Calculated properties

Task: estimate the GGA-PBE result for Li2TaNbO6 [C2] (-3% biaxial strain in the (001) plane).
Answer: volume 11.7 Å3/atom

Task: estimate the DFT-LDA result for Ga3AlP4 [#156] (remark: doubtful).
Answer: conduction-band effective mass 0.33 m₀

Task: estimate the GGA-PBE result for RbSn2PCl6 [#123].
Answer: volume 33.1 Å3/atom

Q: What does LDA (VWN) give for a two-dimensional crystal of Pb4S2SeTe?
A: The calculated energy gap is 1.10 eV.

Q: What does PBE0@PBE give for MgCdZn2Te4 [Cm] (+1.5% biaxial strain in the (001) plane)?
A: The calculated energy gap is 2.48 eV.

Task: estimate the optB88-vdW result for Hf5S6Se4 [P-3m1] (P-3m1 order with 10% unlike pairs) (remark: doubtful: the gap is so narrow that the bands may be crossed or inverted).
Answer: calculated minimum direct band gap 0.866 eV

Q: What does r²SCAN give for cubic dimagnesium silicide?
A: The arithmetic mean of the Voigt and Reuss shear moduli is 51.67 GPa, the Hill-averaged Young's modulus is 120.1 GPa, the elastic modulus C11 is 129.5 GPa, the elastic modulus C12 is 24.01 GPa and the elastic modulus C44 is 50.95 GPa.
In the lab, Mg2Si (Fm-3m) shows a shear modulus of 47.6 GPa (single crystal, isotropic average of measured single-crystal elastic constants), a Young's modulus of 120 GPa (antifluorite), a C11 of 121 GPa, a C12 of 22 GPa and a C44 of 46.4 GPa (single crystal, 298 K, adiabatic).

Q: What does GGA-PBEsol give for MnFePtNi5 [P4/mmm] (-0.5% biaxial strain in the (100) plane)?
A: The length of lattice vector c is 7.077 Å, the mass density is 10.89 g/cm3, the average distance from each atom to its closest neighbor is 2.496 Å, the shortest Ni–neighbor distance in the first coordination shell is 2.479 Å, the longest Ni–neighbour distance in the first coordination sphere is 2.565 Å and the (100) out-of-plane strain is 0.565 %.

Q: What does GGA-PBE give for Cs2RbBiF6 [#225] (+1.6% isotropic strain within the (001) plane)?
A: The strain energy is 2.042 meV/atom and the average in-plane stress (tensile positive) is 0.884 GPa.

Q: What does HSE give for Al2Sc2InGa2N7 [Imm2]?
A: The calculated minimum direct band gap is 2.746 eV.

Q: What does optB86b-vdW give for gray tin (elemental tin) (remark: without LO-TO splitting)?
A: The highest phonon wavenumber at q = 0 (without LO–TO splitting) is 180 1/cm.
Experiment gives Sn (diamond cubic (alpha-Sn), Fd-3m) a highest zone-centre phonon of 198 cm⁻¹ (film, 300 K, Raman spectroscopy).

Task: estimate the DFT-LDA result for YSc2Al3N6 [C2/m] (+2% biaxial strain in the (001) plane, other dimensions held).
Answer: conduction-band effective mass 0.36 m₀

Q: What does GGA-PBEsol give for HfZrGe2O8 [#3] (+1% isotropic strain within the (100) plane)?
A: The calculated minimum direct band gap is 3.583 eV.

Task: estimate the r²SCAN+rVV10 result for InGaSb2N4 [R3m].
Answer: calculated energy gap 0.00 eV

Task: estimate the CHGNet 0.3.0 (machine-learned potential) result for Sc3In2N5 [#166] (+1.6% isotropic strain within the (0001) plane).
Answer: volume 12.3 Å3/atom

Q: What does r²SCAN give for AlGaO3 [#62]?
A: The mass density is 5.182 g/cm3, the average distance from each atom to its closest neighbor is 1.830 Å, the lattice parameter a is 4.925 Å, the unit-cell parameter b is 7.704 Å, the length of lattice vector c is 4.888 Å and the mean distance between the aluminum site and the 6 closest atoms is 2.097 Å.

Q: What does PW91 give for MgSb2O6 [P42/mnm]?
A: The calculated energy gap is 1.07 eV.
Experiment gives it an optical gap of 4.05 eV (the middle of three measurements from 3.86 to 4.3 eV, at an unstated temperature).

Task: estimate the GGA-PBEsol result for VMo2IrO8 [#44] (external pressure of 10 GPa).
Answer: calculated energy gap 0.00 eV

Q: What does r²SCAN give for ZrCrMnOs [#119]?
A: The magnetization M is 0.67 μB per atom.

Task: estimate the GGA-PBE result for ZrTa2Nb3N6 [#12] (external pressure of 12 GPa).
Answer: volume 10.6 Å3/atom

Task: estimate the WC result for TaVC2 [#174].
Answer: volume 10.5 Å3/atom

Task: estimate the GGA-PBE result for BiIn2GaS6 [#146].
Answer: mass density 5.029 g/cm3, average distance from each atom to its closest neighbor 2.548 Å, lattice parameter a 6.668 Å, length of lattice vector c 18.03 Å and average distance from the S site to its first coordination shell 2.640 Å

Task: estimate the GGA-PBE result for C7Si5 [#156].
Answer: volume 10.1 Å3/atom

Task: estimate the GGA-PBEsol result for Co3Pt4Sn4 [P3m1].
Answer: volume 16.0 Å3/atom